DFT results

PET-OMAD-S (machine-learned potential) predicts that Bi (P6_3/mmc) has a volume per atom of 30.0 A^3/atom. Experiment gives Bi (R-3m) a volume of 35.39 Å³/atom (diffraction). rMS-RPBEl gives Sn3Ge2Si7 (P3m1) (+2% (11-20) biaxial strain) a calculated bandgap of 0.23 eV. BEEF-vdW predicts that Fe7Ni2 (P-3m1) (+2.4% (0001) biaxial strain) has a net magnetization of 2.17 Bohr magnetons per atom. PBEsol gives CuAlSeTe (R3m) a volume per atom of 24.4 A^3/atom. PBEsol+U predicts that LiNiO6I (P312) has a bulk modulus of 74 GPa. PBEsol gives Co2NiPt2 (R3m) a net magnetization of 1.01 Bohr magnetons per atom. Tersoff (force field) gives Ge3Si (P2_1/m) (under biaxial strain of +2% in the (001) plane, other dimensions fixed) a strain energy of 10.48 meV/atom and a mean in-plane stress (negative in compression) of 3.675 GPa. HSE06 gives ScPO4 (P6_222) a formation energy of -3.04 eV/atom. r2SCAN+rVV10 predicts that Ca2Li2STeF2 (P4mm) has a calculated bandgap of 2.36 eV. r2SCAN predicts that Ta3WS6 (R3) has a density of states within about 0.2 eV of the Fermi energy of 0.550 states/eV per atom. PBEsol gives HfNbN (P4/nmm) a formation energy of -1.21 eV/atom. Stillinger-Weber (force field) gives CdZn3Te4 (P-4m2) a volume per atom of 29.7 A^3/atom. SCAN+rVV10 predicts that CaTi2O4 (Cmcm) (sheared by +4.5% between the [100] and [001] axes) has a density of states within about 0.4 eV of the Fermi energy of 0.422 states/eV per atom. r2SCAN predicts that Mg2Fe3Ga (R-3m) has a shear sound speed (polycrystalline) of 3.110 km s⁻¹ and a Θ_D (elastic) of 418.8 K. PET-OMat-S (machine-learned potential) gives La4SnSe3 (I4/mmm) (-0.75% uniaxial strain along [110]) a strain energy of 0.310 meV/atom and a uniaxial stress (tension positive) of -0.440 GPa. MVS gives Sr2Ca2SiGe (Imma) a m_h* (harmonic average over directions) of 0.504 m_0.